Calculated properties

1. monoclinic Mg2Ge3ZnS6 in P2/m, at 3 GPa: DFT (PBEsol) cell volume per atom 17.3 Å3/atom
2. hexagonal silver monohydride (AgH) in P6_3mc: DFT (PBEsol) cell volume per atom 10.9 Å3/atom
3. orthorhombic IrCr2SbO8 in Cmmm: DFT (PBEsol) cell volume per atom 10.4 Å3/atom
4. monoclinic Li2SOH2 in Pm: HSE06 hybrid DFT cell volume per atom 11.8 Å3/atom
5. Pt2Si in I4/mmm, -1% uniaxial strain along [110]: rMS-RPBEl cell volume per atom 15.3 Å3/atom [measured: unstrained Pt2Si (I4/mmm): volume 15.49 Å³/atom (diffraction)]
6. tetragonal FeRu4In5 in P4/mmm, at 7.5 GPa: MACE-MPA-0 (machine-learned potential) cell volume per atom 16.1 Å3/atom
7. hexagonal WMoSe4 in P-6m2, P-6m2 order with 50% unlike pairs: rev-vdW-DF2 cell volume per atom 20.6 Å3/atom
8. tetragonal Tl4Se5Te in I4/m, at 1.5 GPa: r2SCAN meta-GGA cell volume per atom 27.1 Å3/atom
9. rhombohedral KAgCl3 in R-3c, started as R-3c: r2SCAN meta-GGA cell volume per atom 25.6 Å3/atom
10. NaLaZr2O6 in C2/c: DFT (PBEsol) cell volume per atom 16.8 Å3/atom
11. orthorhombic Ca3SiO in Imma, +1% uniaxial strain along [010]: PET-OMat-S (machine-learned potential) cell volume per atom 21.3 Å3/atom [measured: unstrained Ca3SiO (Pnma): volume 20.98 Å³/atom (diffraction)]
12. SnPtS2Te2 in P2/m, +1.2% biaxial strain in the (001) plane: rev-vdW-DF2 cell volume per atom 25.4 Å3/atom
13. orthorhombic CaV4O10 in Pmm2, spins alternating (100) planes: r2SCAN meta-GGA cell volume per atom 12.8 Å3/atom
14. TaCrPt6 in P-6m2: DFT (PBEsol) cell volume per atom 15.0 Å3/atom
15. rhombohedral Cd3ZnS4 in R-3m: r2SCAN meta-GGA cell volume per atom 19.3 Å3/atom
16. IrNi5 in P-62m, at 16 GPa: DFT (PBEsol) cell volume per atom 10.5 Å3/atom